[rVV10] rock-salt GeS (space group No. 225): average volume per atom = 20.9 Å3/atom [experiment: GeS (Pnma): volume = 20.54 Å³/atom (diffraction)]
[GGA-PBEsol] Ni₄CoSi₁₀ (space group No. 71), -3% (100) biaxial strain: average volume per atom = 12.4 Å3/atom
[r2SCAN+rVV10] YLiPCl (space group No. 160), +1.5% (0001) biaxial strain: average volume per atom = 22.5 Å3/atom
[GGA-PBEsol] Zn₈S₅Se₃ (space group No. 156): average volume per atom = 20.4 Å3/atom
[GGA-PBEsol] SnHfO₄ (space group No. 65): average volume per atom = 12.5 Å3/atom
[PET-OMAD-S (machine-learned potential)] 4H-SiC (space group P63mc), started as P63mc: average volume per atom = 10.4 Å3/atom [experiment: SiC (R3m): volume = 10.33 Å³/atom (diffraction)]
[GFN1-xTB (tight binding)] Pb₆SSe₂Te₃ (space group No. 12), +3.6% (001) biaxial strain: average volume per atom = 27.8 Å3/atom
[optB88-vdW] WSnSe₄ (space group No. 10), at a pressure of 2 GPa: average volume per atom = 24.0 Å3/atom
[SevenNet-0 (machine-learned potential)] Cu2ZnSnO4 (space group P-3m1), +2.25% biaxial strain in the (0001) plane: average volume per atom = 14.1 Å3/atom
[MACE-MPA-0 (machine-learned potential)] GaIn₃Cd₂O₈ (space group No. 166): average volume per atom = 13.8 Å3/atom
[MACE-MPA-0 (machine-learned potential)] PbMgSe₂ (space group No. 160): average volume per atom = 33.2 Å3/atom
[GGA-PBEsol] Mg3SnO4 (space group Cm): average volume per atom = 13.4 Å3/atom